We ran r2SCAN+rVV10 on the Y6CN2(20-1) surface in C2/m and found that its WF is 3.74 eV.

We ran DFT-r2SCAN on the Lu4Ti3O12(111) surface in P-1 and found that its surface energy is 0.90 J/m2.

When ScTi2N2 in Immm is calculated with DFT-r2SCAN, the elongation ratio of the Wulff shape is 1.16, the flatness of the Wulff construction is 1.01, the Wulff area fraction of the main facet family is 62 %, the weighted surface energy γ̄ (Wulff shape) is 1.72 J/m2, the formation energy of a 5 nm nanoparticle is -1.506 eV/atom and the Wulff shape sphericity Ψ is 0.83.

When iron orthogermanate in Pnma is calculated with r2SCAN+U, the V/N is 11.6 Å3/atom. In experiments on Fe2GeO4 (Fd-3m), the volume is 10.63 Å³/atom (diffraction).

We ran optB86b-vdW on chalcopyrite magnesium germanium phosphide and found that its calculated VBM–CBM gap is 1.46 eV. In the lab, MgGeP2 (sphalerite, F-43m) shows a band gap of 2.0 eV.

We ran DFT-r2SCAN on an isolated Zr impurity in Ta5Si3N in P63/mcm and found that its enthalpy of solution of Zr is -1.88 eV, its Zr dissolution enthalpy under solute-saturated conditions is 0.11 eV and its relaxation volume of the Zr solute is 3.8 Å3.

We ran the study of adsorption in HSE06+D4 (starting from r2SCAN's structures) on the Y2Ni12Si7(10-10) surface in P-6 and found that its H* adsorption energy ΔE_ads (hybrid DFT, HSE06+D4) is -0.98 eV.

We ran DFT-r2SCAN on CeNiB4 in I4/mmm and found that its G-modulus is 156 GPa and its tensile modulus is 370 GPa.